Simulation summary

crystal & space group & case & theory & remark & result & experiment \\
\hline
AlBO$_{4}$Zn & #82 & -1.6% biaxial strain in the (001) plane & DD-r2SCANH & - & calculated E$_{g}$ (direct) 8.466 eV & - \\
half-Heusler IrNbSn & - & - & HSE06 hybrid DFT & - & calculated E$_{g}$ (direct) 1.849 eV & - \\
trigonal LiNbO$_{3}$ & - & +1% biaxial strain in the (0001) plane & HSE06 hybrid DFT & - & calculated E$_{g}$ (direct) 5.076 eV & unstrained LiNbO3 (R3c): smallest direct gap 4.0 eV (single crystal, 298 K, direct transition) \\
chalcopyrite CuInTe$_{2}$ & - & +3.6% shear strain between [110] and [001] & HSE06 hybrid DFT & - & calculated E$_{g}$ (direct) 0.945 eV; E(ε) − E(0) 3.637 meV atom⁻¹; shearing stress 1.057 GPa & unstrained CuInTe2 (I-42d): band gap 1.0 eV \\
LaO$_{6}$PbSb & #149 & at 5 GPa & GW (G0W0@HSE06) & - & calculated E$_{g}$ (direct) 4.698 eV & - \\
AlN$_{3}$ScY & #164 & - & HSE06 hybrid DFT & - & calculated E$_{g}$ (direct) 2.174 eV & - \\
Be$_{2}$Hg$_{4}$Se$_{5}$Te & #8 & -4.5% biaxial strain in the (001) plane & HSE06 hybrid DFT & - & calculated E$_{g}$ (direct) 0.920 eV; E(ε) − E(0) 37.72 meV atom⁻¹; half-trace of the in-plane stress tensor (compression negative) -5.398 GPa & - \\
AsBSi$_{2}$ & #122 & - & revM11 & - & calculated E$_{g}$ (direct) 4.579 eV & - \\
Hg$_{3}$MgS$_{4}$ & #215 & - & r2SCAN meta-GGA & - & calculated E$_{g}$ (direct) 0.775 eV & - \\
BrF$_{3}$PdRbTl & #6 & +1% biaxial strain in the (001) plane & HSE06 hybrid DFT & - & calculated E$_{g}$ (direct) 2.985 eV & - \\
Ge$_{2}$S$_{7}$Se$_{3}$Sn$_{3}$ & #156 & on the lattice of Ti2Sn3S7Se3 & DFT-LDA & doubtful: the gap is so narrow that the bands may be crossed or inverted & calculated E$_{g}$ (direct) 0.518 eV & - \\
Br$_{2}$ClI & #12 & - & HSE06+D3 & - & calculated E$_{g}$ (direct) 2.290 eV & - \\